Computed values

DFT-PBEsol predicts that a Zr dopant on a Sc site (next to 5 As and 1 Te) in orthorhombic Sc4As3Te in Cmmm, orthorhombic (substituted fraction x = 1/16) has a density of states within about 0.4 eV of the Fermi energy of 0.327 states/eV per atom.
DFT (LDA) predicts that a neutral Co monovacancy in tetragonal Ti2Co in I4/mcm, tetragonal (supercell size: 24 atoms, chemical potential limit: Co-rich) (remark: doubtful: it includes the strain energy of another functional's geometry) has a ΔEf of 2.6 eV.
DFT (LDA) gives the orthorhombic ordered PbSe0.5Te0.5 (110) surface in Pmn21, orthorhombic (12.6-Å-thick slab) a VBM depth below vacuum of 4.8 eV.
r2SCAN+D3(BJ) gives an As dopant on a P site (site 4 of 4) in triclinic Zr7P4 in P-1, triclinic (substituted fraction x = 1/16) a density of states within about 0.4 eV of the Fermi energy of 0.609 states/eV per atom.
DFT-r2SCAN gives rhombohedral RaPtCl6 in R-3m, rhombohedral a formation enthalpy of -1.5 eV/atom.
DFT-PBEsol predicts that the rhombohedral KAcSeTe (11-20) surface in R3m, rhombohedral (7.0-Å-thick slab) has an electron affinity of 2.6 eV.
MACE-MPA-0 (machine-learned potential) predicts that tetragonal RhCo2Ni2Al5 in P4/mmm, tetragonal has a bulk modulus B of 184 GPa.
PBEsol+SOC gives orthorhombic LiGdO2 in Pnma, orthorhombic a highest spin magnetic moment among all atomic sites of 6.732 Bohr magnetons and a maximum absolute site-resolved orbital moment m_orb of 0.016 Bohr magnetons.
PET-OMat-S (machine-learned potential) predicts that Bi substituting for Cu in 2H-YCuO2 in P63/mmc (1 in 8) has a substitutional energy of 1.7 eV.
DFT-PBEsol predicts that the orthorhombic SrPtCuAl5 (010) surface in Imm2, orthorhombic (10.9-Å-thick slab) has a surface energy σ of 1.4 J/m2.
DFT-r2SCAN predicts that Nb has a unit-cell edge length a of 3.304 Å. As measured, it has a = 3.3 Å (body-centred cubic, 300 K, X-ray diffraction).
rMS-RPBEl predicts that an Ir dopant on a Ti site in cubic TiS2 in Fd-3m, cubic (substituted fraction x = 1/16) has a computed width of the largest electronic gap close to EF of 0.238 eV and a computed energy of the lowest unoccupied state relative to the highest occupied state of 0.000 eV. When undoped TiS2 (P-3m1) is measured, the band gap is 0.2 eV (approximate, degenerate semiconductor).